Calculated properties

NaLaSn2O6 (space group Amm2) | SevenNet-0 (machine-learned potential) (remark: without LO-TO splitting) | highest zone-center phonon 746 cm⁻¹
In3ScO6 (space group R3) | SevenNet-l3i5 (machine-learned potential) (remark: without LO-TO splitting) | highest zone-center phonon 583 cm⁻¹
TaRuNiAl (space group P4mm) | PBEsol (remark: without LO-TO splitting) | highest zone-center phonon 332 cm⁻¹
ThTc2Si2 (space group I4/mmm), (001) plane strained biaxially by -0.8% | SevenNet-l3i5 (machine-learned potential) (remark: without LO-TO splitting) | highest zone-center phonon 339 cm⁻¹
Cd3InScO6 (space group R3m) | SevenNet-l3i5 (machine-learned potential) (remark: without LO-TO splitting) | highest zone-center phonon 561 cm⁻¹
RuAl2 (space group I4/mmm), +2% uniaxial strain parallel to [100] | SevenNet-0 (machine-learned potential) (remark: without LO-TO splitting) | highest zone-center phonon 341 cm⁻¹
CsBa2AsCl2 (space group P-6m2), +0.75% uniaxial strain along [11-20] | MACE-MPA-0 (machine-learned potential) (remark: without LO-TO splitting) | highest zone-center phonon 153 cm⁻¹
AlN (space group Fm-3m), (111) plane strained biaxially by -1.6% | PBE+D2 (remark: without LO-TO splitting) | highest zone-center phonon 499 cm⁻¹; vs lab value: AlN (F-43m): highest zone-centre phonon 646 cm⁻¹ (film, infrared spectroscopic ellipsometry)